Calculated properties

compound & space group & case & functional & remark & result & experiment \\
\hline
Pd3AsSe2S3 & P212121 & - & r²SCAN & - & magnetic moment 0.00 μB per atom & - \\
Ni4 Si1 Sm1 & Cmmm, orthorhombic & - & r²SCAN & - & density 8.43 g/cm³; energy above competing phases -53 meV/atom; states at Fermi level 0.62 per eV per atom & - \\
silicon(IV) oxide & R3̄m, rhombohedral & - & r²SCAN & - & volume 15.0 Å³ per atom & SiO2 (P3121): volume = 12.58 Å³/atom (diffraction) \\
F32 H1 K15 N16 O16 & Cm, monoclinic & - & r²SCANh & - & computed band gap 3.65 eV & - \\
Ca3Ga2P4 & C2/c & - & the study of doping limits (r²SCAN, against HSE06's band edges) & - & n-type doping limit below the conduction-band bottom 0.28 eV; p-type doping limit above the valence-band top -0.37 eV & - \\
Al1 B4 Li1 O12 Sn2 & R3̄, rhombohedral & - & r²SCAN & - & formation energy -2.41 eV per atom & - \\
Sc2Nb2AlC2Cl & P63/mmc & - & GGA-PBEsol & - & volume 14.5 Å³ per atom & - \\
C3 Sc2 Ta1 & P3̄m1, trigonal & - & r²SCAN & the magnetic order is undecided & magnetic moment 0.04 μB per atom & - \\
Ag1 Au2 In3 O6 (1 0 0) & C2/m, monoclinic & - & r²SCAN+rVV10 & - & surface energy 0.97 J/m² & - \\
ordered In₀.₂Ga₀.₈N & I4̄, tetragonal & - & r²SCAN & - & density 6.35 g/cm³; energy above competing phases 29 meV/atom; cohesive energy 4.28 eV/atom & - \\
Nb2 O8 Rb1 Ta1 & Cmcm, orthorhombic & - & G0W0 from r²SCAN & - & computed band gap by G0W0 4.70 eV & - \\
O5 Sc2 V1 & Cmcm, orthorhombic & - & HSE & - & largest atomic moment 0.77 μB; magnetisation 0.00 T; lead of parallel spins over the best other order -6 meV per magnetic atom & - \\
ordered AgHg₂CdInTe₀.₅S₄.₅ & C2, monoclinic & neutral point defect v_Ag, Ag-rich growth conditions & r²SCAN+rVV10 & - & formation energy 1.12 eV & - \\
Zr2VAl3 & R-3m & (11-23) surface & GGA-PBEsol & - & surface energy 1.96 J/m² & - \\
Hf2V3N5 & C2/m & (010) surface & r²SCAN & - & work function 2.57 eV & - \\
S8 Si3 Zr1 & P2₁, monoclinic & - & r²SCAN+rVV10 & - & formation energy -0.99 eV per atom & - \\
BeCO3 & P4122 & - & r²SCAN & - & formation energy -2.06 eV per atom & BeCO3 (phase not stated): formation enthalpy = -1025.1 kJ/mol (298.15 K) \\
La2 O4 Sr1 & Cmcm, orthorhombic & - & r²SCAN & - & volume 17.4 Å³ per atom & - \\
Mg4 O7 Zn3 & C2/m, monoclinic & - & HSE06 with spin-orbit coupling where it matters, at 300 K & - & density-of-states mass of the electrons in HSE06 0.31 mₑ & - \\
Cu1 Pd1 Rb1 Se5 & P2₁/m, monoclinic & - & HSE06 with spin-orbit coupling & - & computed band gap 1.76 eV & - \\
MgPd3Te4 & P-3m1 & - & r²SCAN & - & formation energy -0.45 eV per atom & - \\
Hg2Cd3Se3S2 & C222 & - & r²SCAN+rVV10 & - & bulk modulus 57 GPa & - \\
Co3 Si1 & Pmmm, orthorhombic & - & r²SCAN & - & volume 10.7 Å³ per atom & - \\
TlAgCd2As2Se6 & I-42m & - & r²SCAN+rVV10 & - & volume 27.1 Å³ per atom & - \\